Q: What does PBEsol give for CaZnGa$_2$Si (#44) (remark: without LO-TO splitting)?
A: The highest Γ-point phonon frequency is 364 cm^-1.

Q: What does optB86b-vdW give for PtNiAl$_2$ (#225)?
A: The mean atomic volume is 13.3 Å^3/atom.

Q: What does PET-MAD-S 1.6 (machine-learned potential) give for SrAgPt$_2$Sn (#119)?
A: The arithmetic mean of the Voigt and Reuss shear moduli is 22.46 GPa, the aggregate Young's modulus Y (VRH) is 62.29 GPa, the elastic stiffness c11 is 107.4 GPa, the elastic stiffness c12 is 69.48 GPa, the elastic stiffness c13 is 87.04 GPa and the elastic stiffness c33 is 149.1 GPa.

Task: estimate the HSE06 result for Zn$_5$SSe$_4$ (#82).
Answer: calculated smallest valence-to-conduction band gap at the same k-point 2.593 eV
In the lab, ZnS0.2Se0.8 (P63mc) shows a band gap of 2.84 eV (nanostructure, UV-vis absorption edge).

Task: estimate the r2SCAN result for Au$_4$ZrS$_4$ (#121).
Answer: mean atomic volume 22.7 Å^3/atom

Q: What does PET-OMat-S (machine-learned potential) give for MgCdHgCuO$_4$ (#8) (remark: without LO-TO splitting)?
A: The highest Γ-point phonon frequency is 509 cm^-1.

Task: estimate the r²SCAN+D4 result for Cs$_2$SeI$_4$ (#139).
Answer: mean atomic volume 51.3 Å^3/atom

Q: What does LDA give for InAl$_2$P$_3$ (#119)?
A: The calculated smallest valence-to-conduction band gap at the same k-point is 1.647 eV.

Q: What does r2SCAN give for BaBO$_3$ (#1)?
A: The arithmetic mean of the Voigt and Reuss shear moduli is 18.76 GPa, the aggregate Young's modulus Y (VRH) is 48.72 GPa, the Poisson's ratio (Hill) is 0.299, the v$_L$ (polycrystal) is 3.970 km/s and the polycrystalline shear wave velocity is 2.127 km/s.

Q: What does optB86b-vdW give for MgBi$_2$Te$_4$ (#166) (+2.4% shear deformation between [0001] and [1-100])?
A: The E(ε) − E(0) is 1.480 meV/atom and the σ$_{shear}$ is 0.618 GPa.

Q: What does PET-OMat-S (machine-learned potential) give for V$_2$NiSi$_2$ (#127)?
A: The elastic stiffness c44 is 134.3 GPa, the Poisson's ratio (Hill) is 0.271, the v$_L$ (polycrystal) is 7.273 km/s, the polycrystalline shear wave velocity is 4.074 km/s and the Debye temperature from elastic constants is 578.1 K.

Task: estimate the r²SCAN+SOC result for TaZr2Ge6 (C222).
Answer: DOS within ~0.2 eV of E$_F$ 0.286 states/eV per atom

Q: What does PET-MAD-S 1.6 (machine-learned potential) give for Nb$_5$Ga (#10)?
A: The maximum phonon frequency at Γ (simulation cell) is 230.8 cm^-1.

Q: What does HSE06 give for MgHgZn$_2$S$_4$ (#160) (remark: without LO-TO splitting)?
A: The highest Γ-point phonon frequency is 380 cm^-1.

Task: estimate the r²SCAN+D3(BJ) result for Nb2SnSe6 (P-3m1) (remark: without LO-TO splitting).
Answer: highest Γ-point phonon frequency 293 cm^-1

Task: estimate the PBEsol result for Nb$_3$Au (#65).
Answer: mean atomic volume 17.3 Å^3/atom
Experimentally, Nb3Au (Pm-3n) has a volume of 17.73 Å³/atom (diffraction).

Task: estimate the PBEsol result for TaV$_2$Ga (#123).
Answer: compression modulus 185 GPa

Task: estimate the PET-OMat-S (machine-learned potential) result for ScCu$_2$GaO$_4$ (#164) (+2.25% equibiaxial strain in (0001), other strain components zero).
Answer: E(ε) − E(0) 9.909 meV/atom and average in-plane normal stress (+ tensile, − compressive) 5.461 GPa

Task: estimate the r²SCAN+D3(BJ)-ATM result for InPOTeSe$_2$ (#1).
Answer: effective mass of electrons 0.83 mₑ

Q: What does AM05 give for CdSnO3 (Cmcm) (remark: without LO-TO splitting)?
A: The highest Γ-point phonon frequency is 652 cm^-1.

Q: What does r2SCAN give for TiRhAg2 (I4/mmm)?
A: The ΔH$_f$ is -0.20 eV atom⁻¹.

Q: What does PBEsol give for K$_5$BrI$_4$ (#139)?
A: The ε(0) is 5.9.

Q: What does rev-vdW-DF2 give for InAlS$_3$ (#160) ((0001) biaxial strain, ε = +0.75%)?
A: The mean atomic volume is 22.3 Å^3/atom.

Q: What does PBEsol give for MgLaRu$_2$Ge$_2$ (#99)?
A: The mean atomic volume is 19.5 Å^3/atom.